N2S3O5 (P21/c) was studied in TASK, where its calculated excess of the least direct gap over the band gap in TASK equals 0.00 eV.
rhombohedral ordered Mg₀.₅Zn₀.₅Se₀.₅S₀.₅ (R3m) was studied in r²SCAN, where its net magnetic moment equals 0.00 μB per atom.
The (110) face of orthorhombic Sc₄PtGe₃ (Pmm2) was studied in r²SCAN, where its surface energy equals 1.13 J/m².
The (001) face of monoclinic YNi₃Si₂ (C2/m) was studied in r²SCAN, where its surface energy equals 1.97 J/m².
The (301) surface of Nb2C (Pnma) was studied in r2SCAN+rVV10, where its work function equals 4.32 eV.
Ag8BiRh7S16 (Cm) was studied in r2SCANh, where its calculated band gap with spin-orbit coupling equals 0.58 eV, its density equals 5.98 g/cm³ and its energy above competing phases equals 41 meV/atom.
Within r2SCAN+rVV10, the (510) face of monoclinic Nb₃Mo₇ (C2/m) is found to have a surface energy of 3.22 J/m².
rhombohedral Bi₂TeS₂ (R3m) was studied in HSE, where its calculated band gap equals 1.15 eV.
Within r²SCAN, Mn12Ge5 (I4/m) is found to have a bulk modulus of 72 GPa.
Within HSEsol, monoclinic Pb₇Ga₁₆SnTe₁₆Se₁₆ (C2) is found to have a calculated band gap of 1.84 eV.
Within DD-RSH-CAM with spin-orbit coupling, chalcopyrite lithium indium selenide (I4̄2d) is found to have a calculated band gap of 3.12 eV. When LiInSe2 (Pna21) is measured, the band gap is 2.83 eV (300 K, UV-vis-NIR transmission).
Within r²SCAN, cubic ScNb₃N₄ (Pm3̄m) is found to have a shear modulus of 158 GPa and a Young's modulus of 403 GPa.